Computed values

Calculations on PdIn₁₄Ge₆S₂₈ (P-1, #2) with r2SCANh yield a calculated bandgap energy of 1.04 eV.
With r²SCAN, we obtain for InP3N6 (I-42d) an incompressibility of 153 GPa.
Calculations on OsIr (Pmma, #51) with r²SCAN yield a calculated bandgap energy of 0.00 eV.
With r²SCAN, we obtain for rock-salt europium(II) oxide a mean atomic volume of 16.0 Å³ per atom. Measurements on it find a volume of 17.01 Å³/atom (diffraction).
With r²SCAN, we obtain for Ti₅O₉ (Cm, #8) (remark: the magnetic order is undecided) an energy of the lowest non-ferromagnetic order relative to the ferromagnetic state of 4 meV per magnetic atom.
With r²SCAN, we obtain for a (112)-oriented surface of Ir₄Ge₅ (P-4c2, #116) (remark: on (112), nearest to Ge and Ir) an energy barrier for H₂O dissociation from the molecularly adsorbed state (r²SCAN) of 0.66 eV, a r2SCAN saddle-point energy for H₂O dissociation of -0.04 eV and a H₂O dissociated-state energy with the fragments next to each other (r2SCAN meta-GGA) of -0.78 eV.
Calculations on GaZrSe3 (P-3m1) with r2SCAN+rVV10 yield an elastic shear modulus of 23 GPa and a modulus of elasticity in tension of 56 GPa.
With a learned potential, on a structure that the potential relaxed and DFT didn't, we obtain for PdAu₃S₄ (Cmmm, #65) a MLIP-relaxed volume (no DFT relaxation) of 20.48 Å³ per atom, a MLIP formation energy (MLIP-relaxed structure, no DFT relaxation) of 0.018 eV per atom and a MLIP energy above competing phases (MLIP-relaxed structure, no DFT relaxation) of 142 meV per atom.
With r²SCAN, we obtain for a (0001)-oriented surface of V₄C₃S₂ (P-3m1, #164) a r2SCAN energy change on adsorption of H₂O without dissociation of -0.10 eV.
Calculations on Zn₆InAl₈Sb₉Te₆ (C2, #5) with r2SCAN+rVV10 yield a magnetization M of 0.00 μB per atom.
With HSE, we obtain for Ba₆Ti₄O₁₃(O₂) (P4/nmm, #129) a calculated Eg (direct) of 3.26 eV.
With r²SCAN, we obtain for the (117) surface of Ta7WSi16 (F222) a surface energy per unit area of 2.10 J/m^2.
Calculations on a (310)-oriented surface of A15 niobium-germanium with r²SCAN yield a surface energy per unit area of 2.16 J/m^2.
With r²SCAN, we obtain for a (010)-oriented surface of Mg₄MnTaN₆ (Fdd2, #43) (slab: large) a Cl adsorption energy (r2SCAN) of -0.19 eV.
Calculations on GdGe₁₆PTe₃₀ (P1, #1) with r2SCAN+rVV10 (remark: the magnetic order is undecided) yield a magnetization M of 0.15 μB per atom.
Calculations on Sc₃RuBr₄ (Pnma, #62) with r²SCAN yield an incompressibility of 17 GPa.
With r²SCAN, we obtain for ScV₇O₁₉ (P6₃mc, #186) a ΔEf of -2.59 eV per atom.
Calculations on Ca₃Dy₂O₆ (C2/m, #12) with r²SCAN yield a ΔEf of -3.44 eV per atom.
With HSE, we obtain for Zn₁₅Hf₁₆SnO₄₈ (R3, #146) a ΔEf of -2.70 eV per atom.
With r²SCAN, we obtain for tristrontium aluminate (Sr₃Al₂O₆) (I4/mmm, #139) an electron DOS mass of 0.69 m_0, a valence-band DOS effective mass of 2.19 m_0, a closest approach in energy of the next band to the lowest conduction band in the vicinity of the CBM of 1.66 eV, an effective electron mass mn* in the direction of lowest mass of 0.55 m_0, an electron effective mass in the heaviest direction of 1.29 m_0 and a magnitude of the exchange splitting of the conduction band edge of 0.00 eV.
Calculations on Fe₄CoSiB₂ (I4/mcm, #140) with r²SCAN yield a mean atomic volume of 9.7 Å³ per atom.
With r²SCAN, we obtain for Cs₆K₆Ge₈Ta₆Si₄O₄₅ (C2, #5) an incompressibility of 49 GPa.
Calculations on Lu₃SiC (Cmcm, #63) with r²SCAN (remark: the magnetic order is undecided) yield a magnetization M of 0.22 μB per atom.
Calculations on Ta4W4InSe (I4mm) with GGA-PBEsol yield an elastic shear modulus of 63 GPa and a modulus of elasticity in tension of 167 GPa.
With r²SCAN, we obtain for a (101)-oriented surface of ZnMo₂O₇ (P2₁, #4) a surface energy per unit area of 0.27 J/m^2.
With r²SCAN, we obtain for TiP2 (Pnma) a ΔEf of -0.88 eV per atom.
Calculations on TiTaWC₃ (Cmcm, #63) with r²SCAN yield a mean atomic volume of 10.4 Å³ per atom.
With r²SCAN, we obtain for Ti4Ta2AuC4Cl3 (C2/m) an incompressibility of 74 GPa.
Calculations on La₆Cu₇Sb₈ (R3, #146) with r²SCAN yield a magnetization M of 0.00 μB per atom.
Calculations on Hf₂GeSiO₈ (I-4m2, #119) with r²SCAN yield a ΔEf of -3.12 eV per atom.
With r2SCAN+rVV10, we obtain for the (0001) surface of SnGeSbTe (R-3m) an E_vac − EF of 4.87 eV.
Calculations on neutral V_Al in YAl₃C₃ (R3m, #160) (Al-rich) with r²SCAN yield an E_f of 5.47 eV.